Computed values

NbNi2Si2 (I4/mmm) / r²SCAN / compression modulus: 208 GPa
CsNbCl6 (C2/c) / HSEsol / magnetic moment: 0.00 μB per atom
Gd2S3 (Pnma) / PBE / volume: 22.3 Å³/atom [lab value: volume = 22.06 Å³/atom (293 K, diffraction)]
LiAl2B2 (No. 156) / PBE / E_f: -0.07 eV/atom